First-principles data

| Crystal | Symmetry | System | experiment | Theory | Remark | Result |
|---|---|---|---|---|---|---|
| TiSe3 | Cmcm | -1.2% biaxial strain in the (010) plane | - | HSE06+D3(BJ) | doubtful | computed energy gap 0.3 eV |
| Ba2Cr4As4N | Pmmm, orthorhombic | spin-unpolarized | - | DFT-r2SCAN | - | lattice constant a 3.821 Å; lattice constant b 7.034 Å; c-axis lattice parameter 7.809 Å; density 6.300 g/cm^3; nearest-neighbor distance averaged over all atoms 2.385 Å |
| Mn6ZnSiN2 | P4/mmm, tetragonal | - | - | DFT-PBEsol | - | density 7.305 g/cm^3; nearest-neighbor distance averaged over all atoms 2.003 Å; lattice constant a 3.694 Å; c-axis lattice parameter 7.513 Å; average distance from the Si site to its 12 nearest neighbors 2.559 Å |
| Ca2SeF2 | P-3m1, trigonal | - | - | SevenNet-l3i5 (machine-learned potential) | - | formation energy per atom -3.1 eV per atom |
| stannite Cu2CdSnS4 | I-42m | +0.5% uniaxial strain along [110] | - | DFT-r2SCAN | - | average volume per atom 21 Å³ per atom |
| Ag2Se | Cmcm, orthorhombic | - | Ag2Se (P212121): electron mass 0.32 m_e | DFT-PBEsol | - | electron effective mass 0.19 m0 |
| Ga4Al3Sb4As3 | Imm2, orthorhombic | - | - | PET-OMat-S (machine-learned potential) | - | formation energy per atom -0.2 eV per atom |
| MnSe2 | R-3m | - | MnSe2 (Pa-3): formation enthalpy -180.5 kJ/mol (single crystal, 298.15 K, recalculated from 630-760 K with estimated heat capacity, emf) | rev-vdW-DF2 | - | formation energy per atom -0.5 eV per atom |
| ZrSnS2Se2 | C2/m, monoclinic | - | - | DFT (LDA) | - | average volume per atom 23 Å³ per atom |
| Cu5Ge | R32 | +1.5% uniaxial strain along [11-20] | - | DFT-HSE06 | - | computed energy gap 0.0 eV |
| Mn2Ga2Si | P-3m1, trigonal | magnetic moments reversed on every other (11-20) plane | - | vdW-DF2 | - | computed energy gap 0.0 eV |
| UNiP2 | P4/nmm, tetragonal | - | - | PET-OMat-S (machine-learned potential) | - | K0 135 GPa |
| Co5Ge3 | Cmmm | - | - | DFT (LDA) | - | magnetic moment 0.0 μB/atom |
| rock salt VN | - | under 8 GPa | VN (Fm-3m) at ambient pressure: volume 8.79 Å³/atom (diffraction) | MACE-MPA-0 (machine-learned potential) | - | average volume per atom 8 Å³ per atom |
| C2H12Al2N2 | P2_1/c, monoclinic | - | - | PET-MAD-S 1.6+D3(BJ) (machine-learned potential) | - | average volume per atom 10 Å³ per atom |
| Mn3Pt4Ni4 | Immm, orthorhombic | (001) in-plane biaxial strain of -2.25% | - | DFT-PBEsol | not the ground state | average volume per atom 12 Å³ per atom |
| Mg2AgH5 | Cmcm, orthorhombic | - | - | vdW-DF2 | - | formation energy per atom -0.1 eV per atom |
| Ti5ZnSn2 | I4/mmm | - | - | DFT-r2SCAN | - | computed energy gap 0.0 eV |
| WSTe | P63mc | - | - | rev-vdW-DF2 | - | formation energy per atom -0.5 eV per atom |
| Cr4IrRhSi2 | P-4m2, tetragonal | - | - | DFT-r2SCAN | doubtful | electronic density of states near the Fermi level (within about 0.2 eV) 0.657 states/eV per atom; spin polarization near EF 97.28 %; max. atomic spin moment ms 2.973 μ_B |
| Ta6MoW4Ni | Imm2, orthorhombic | - | - | DFT-HSE06 | - | electronic density of states near the Fermi level (within about 0.4 eV) 0.541 states/eV per atom |
| C12H12O4 | C2/m, monoclinic | under 4.5 GPa | - | HSE06+D3(BJ) | - | min. optical phonon freq. at Γ (imag. as negative) 34.07 1/cm |
| BeHg3S2Te2 | R3m | - | - | DFT-r2SCAN | - | average volume per atom 27 Å³ per atom |
| L12 PdCu3 | Pm-3m, cubic | uniaxial [111] strain of -1% | - | MEAM (force field) | - | elastic strain energy 0.778 meV per atom; longitudinal stress in uniaxial tension (+) or compression (−) -2.059 GPa |